1. Na3LiS4 (space group P-3m1): DFT-PBE (remark: doubtful) direction-averaged hole mass mh (harmonic mean) 1.347 m₀
2. monoclinic PbCdSn2S4 (lead cadmium tin sulfide) (space group C2/m, no. 12), (100)-plane biaxial strain: -0.75%: DFT-PBEsol distance from Cd to its farthest first-shell neighbor 2.750 Å, strain perpendicular to the (100) plane 0.891 %
3. BaIn2SiGe (space group I4mm): SevenNet-0 (machine-learned potential) softest optical mode frequency at q = 0 (negative if unstable) 43.22 cm^-1
4. orthorhombic WMoO6 (tungsten molybdenum oxide) (space group Imma, no. 74), under 4.5 GPa pressure: DFT-r2SCAN unit cell dimension a 7.447 Å, lattice constant b 7.448 Å, lattice constant c 7.881 Å, density 5.710 g/cm³, mean nearest-neighbour distance 1.807 Å
5. cubic SiTi (space group Fm-3m, no. 225), (001)-plane biaxial strain: -0.5%: DFT-r2SCAN softest optical mode frequency at q = 0 (negative if unstable) 396.0 cm^-1
6. trigonal NbMoN2 (niobium molybdenum nitride) (space group P-3m1, no. 164), (11-20)-plane biaxial strain: +3%: WC theoretical bandgap 0.0 eV
7. orthorhombic Sn3Zr2TiO9 (tin zirconium titanium oxide) (space group Amm2, no. 38): DFT-PBEsol softest optical mode frequency at q = 0 (negative if unstable) -129.7 cm^-1
8. orthorhombic Si2CGe (space group Pmn21, no. 31), (001)-plane biaxial strain: -0.75%: DFT-PBEsol volume 15 Å3/atom
9. cubic Ti-Ag compound TiAg3 (space group Pm-3m, no. 221): DFT-PBE bulk elastic modulus 93 GPa
10. trigonal Hf3Zr3Al6C10 (hafnium zirconium aluminum carbide) (space group P3m1, no. 156), under 2.5 GPa pressure: PET-OMat-S (machine-learned potential) volume 12 Å3/atom
11. monoclinic W4SeS7 (space group Cm, no. 8), (100)-plane biaxial strain: -2%: r²SCAN+rVV10 theoretical bandgap 1.2 eV
12. wurtzite InSb: PET-MAD-S 1.6 (machine-learned potential) volume 35 Å3/atom [lab value: InSb (F-43m): volume = 33.85 Å³/atom (diffraction)]